First-principles data

ThAgLiK2O4 [Cm, no. 8] was studied in r2SCAN+D4, where its CBM effective mass equals 0.80 m_0.

Within TM, Nb2CuSb3 [P-4m2, no. 115] (+0.75% [001] uniaxial strain) is found to have an electronic density of states near the Fermi level (within about 0.2 eV) of 0.609 states/eV per atom, an energy difference ΔE with respect to the unstrained lattice of 0.517 meV/atom and a uniaxial stress σ (positive in tension) of 1.397 GPa.

HfZr3N4Se2 [Cm] was studied in DFT (r2SCAN), where its CBM effective mass equals 0.42 m_0.

Within HSE06+BSE, AlB4N5 [I-4, no. 82] (at 4 GPa) is found to have a n at 589 nm including e–h interaction of 2.145.

NbCr2C2 [R-3m] (+1.5% uniaxial strain along [1-100]) was studied in DFT-PBEsol, where its electronic density of states near the Fermi level (within about 0.2 eV) equals 0.922 states/eV per atom, its energy difference ΔE with respect to the unstrained lattice equals 2.764 meV/atom and its uniaxial stress σ (positive in tension) equals 5.535 GPa.

Within PET-OMat-S (machine-learned potential), Ta2RhCo [P4/mmm] is found to have a formation energy from the elements of -0.30 eV/atom.

PbAuCsTe2 [Cmme, no. 67] (constrained to the CsAuCdTe2 lattice) was studied in DFT (r2SCAN) (remark: without LO-TO splitting), where its top zone-centre optical mode equals 192 1/cm.

Cu3Zr2TiN6 [C2/m] was studied in DFT (r2SCAN) (remark: without LO-TO splitting), where its top zone-centre optical mode equals 679 1/cm.

RhBaSiO6 [P312, no. 149] was studied in DFT-PBEsol (remark: doubtful), where its formation energy from the elements equals -1.86 eV/atom.

spinel V2MgO4 (under biaxial strain of +1% in the (001) plane) was studied in DFT (r2SCAN) (remark: not the ground state), where its crystal density equals 4.280 g/cm3, its average distance from each atom to its closest neighbor equals 1.973 Å, its shortest Mg–neighbor distance in the first coordination shell equals 1.958 Å, its maximum first-shell bond length around magnesium equals 1.958 Å and its perpendicular strain ε_⊥ along the (001) normal equals -2.061 %. As measured, unstrained V2MgO4 (magnesiocoulsonite, Fd-3m) has a density of 4.31 g/cm³.

4H hexagonal silver (under biaxial strain of +2% in the (0001) plane) was studied in PET-OMAD-S (machine-learned potential), where its mean atomic volume equals 17.0 Å^3/atom. Experiment gives unstrained Ag (P63/mmc) a volume of 18.04 Å³/atom (diffraction).

Pt5Cu [P4/mmm] was studied in PET-OMat-S (machine-learned potential), where its formation energy from the elements equals -0.05 eV/atom.